First-principles data

r2SCAN gives Zn23Be2S24 (space group #8) a shear modulus of 36 GPa and a Young's modulus of 94 GPa.

r2SCAN predicts that Pt2Ti3Mo2N4 (space group #164) has a shear modulus of 96 GPa and a Young's modulus of 258 GPa.

r2SCAN gives Ta3WNi2N (space group #99) a shear modulus of 60 GPa and a Young's modulus of 168 GPa.

r²SCAN+rVV10 predicts that Ca2Mg2RuO2 (space group I4/mmm) has a shear modulus of 62 GPa and a Young's modulus of 154 GPa.

r2SCAN gives NbW2B3 (space group #63) a shear modulus of 211 GPa and a Young's modulus of 521 GPa.

r2SCAN gives Li7Ta11N16 (space group #13) a shear modulus of 173 GPa and a Young's modulus of 411 GPa.

r²SCAN+U gives CaMo2O4 (space group #227) a shear modulus of 25 GPa and a Young's modulus of 72 GPa.

r2SCAN gives Pd9Au2Hg2InSb2 (space group #99) a shear modulus of 24 GPa and a Young's modulus of 68 GPa.

r²SCAN+rVV10 predicts that Mg3Se2S (space group #119) has a shear modulus of 18 GPa and a Young's modulus of 49 GPa.

r2SCAN predicts that MgPtSc8Te8 (space group R-3) has a shear modulus of 34 GPa and a Young's modulus of 84 GPa.

r2SCAN predicts that Nb5AlSb3 (space group #193) has a shear modulus of 23 GPa and a Young's modulus of 66 GPa.

r2SCAN gives HfTaC2 (space group #166) a shear modulus of 220 GPa and a Young's modulus of 529 GPa. When HfTaC2 (alloy, Fm-3m) is measured, the Young's modulus is 523.8 GPa.

r2SCAN predicts that Al3TaO7 (space group P-1) has a shear modulus of 123 GPa and a Young's modulus of 313 GPa.

r²SCAN+U gives La3MoO7 (space group #19) a shear modulus of 59 GPa and a Young's modulus of 151 GPa.

r²SCAN+rVV10 predicts that LaLuS3 (space group #62) has a shear modulus of 36 GPa and a Young's modulus of 92 GPa.

r2SCAN gives Ca7PbO8 (space group #225) a shear modulus of 73 GPa and a Young's modulus of 180 GPa.